Computed values

Calculations on a sheet of BiSbSe2Te [R3m] (3 layers) with r2SCAN+D3(BJ) yield an ionization energy of 5.55 eV. With PBE, we obtain for the (010) surface plane of Mg2CdO3 [Immm] (4.5 Å thin film) an ionization energy of 5.07 eV. With HSE06@PBE, we obtain for the (010) surface plane of monoclinic gallium sesquisulfide [Cc] (9.8 Å thin film) an ionization energy of 6.94 eV. Calculations on the (11-20) surface of SiGe [R-3m] (7.9 Å film, hydrogen-capped) with LDA yield an ionization energy of 4.68 eV. Calculations on a two-dimensional crystal of tetradymite-type Bi2Se2Te (1L) with r2SCAN+D3(BJ) yield an ionization energy of 6.14 eV. Calculations on the (11-20) surface of MgHgTe2 [R3m] (6.9 Å film) with PBEsol yield an ionization energy of 5.26 eV. Calculations on a two-dimensional crystal of In3AlGa2Se4Te2 with PBE+SOC (remark: doubtful) yield an ionization energy of 5.08 eV. With PBEsol, we obtain for the (001) surface plane of niningerite (magnesium sulphide) (7.8 Å thin film) an ionization energy of 5.58 eV. With LAK, we obtain for a two-dimensional crystal of In2Sb6Se6TeS5 (remark: doubtful) an ionization energy of 5.42 eV. With r2SCAN, we obtain for the (100) surface plane of tetragonal tungsten(VI) oxide [P4/ncc] (5.2 Å thin film) an ionization energy of 8.70 eV. With r2SCAN, we obtain for the (110) surface plane of ZB gallium(III) arsenide (4.0 Å thin film) an ionization energy of 5.47 eV. When it is measured, the ionisation energy is 5.47 eV ((110) face, 300 K, photoelectric threshold). Calculations on a sheet of BN [P-6m2] (2 layers) with PBE (remark: doubtful) yield an ionization energy of 5.86 eV. With HSE06, we obtain for a (110)-oriented slab of mercuric selenide (around 9 angstroms thick, outermost selenium swapped out for tellurium) an ionization energy of 5.22 eV. With LDA, we obtain for the (110) surface plane of hafnium titanate [Pmc21] (10.7 Å thin film) an ionization energy of 7.71 eV. With HSE06@PBE, we obtain for the (110) surface plane of lithium zinc nitride [F-43m] (10.3 Å thin film) an ionization energy of 4.63 eV. With PBE, we obtain for the (100) surface of Te8S [C2] (11.0 Å film) (remark: doubtful: the k-points may have missed a band edge, or a crossing of bands) an ionization energy of 4.64 eV. With PBE+D3, we obtain for a two-dimensional crystal of Cd2Br3Cl an ionization energy of 7.27 eV. Calculations on the (110) surface of zinc-blende CdSe [F-43m] (13.1 Å film) with LDA yield an ionization energy of 5.84 eV. As measured, CdSe (phase not stated) has an ionisation energy of 6.62 eV (single crystal, (110) face, 1x1 surface). Calculations on the (110) surface plane of Pb2MgSeTe2 [I4mm] (9.4 Å thin film) with PBEsol yield an ionization energy of 4.61 eV. With r2SCAN+D3(BJ), we obtain for a two-dimensional crystal of Ga2SeS [R3m] (1L) (remark: doubtful) an ionization energy of 6.45 eV. With PBE, we obtain for the (001) surface plane of titania [Pnma] (9.0 Å thin film) an ionization energy of 6.59 eV. Experiment gives TiO2 (P42/mnm) an ionisation energy of 7.36 eV (single crystal, (001) face, photoelectron spectroscopy). Calculations on the (101) surface plane of Na4SSe [P4/mmm] (7.7 Å thin film) with LAK yield an ionization energy of 4.26 eV. Calculations on the (010) surface plane of Hg2ZnTe3 [Imm2] (13.8 Å thin film) with PBE yield an ionization energy of 4.99 eV. Calculations on a two-dimensional crystal of thallium(I) fluoride with HSE03 yield an ionization energy of 6.30 eV.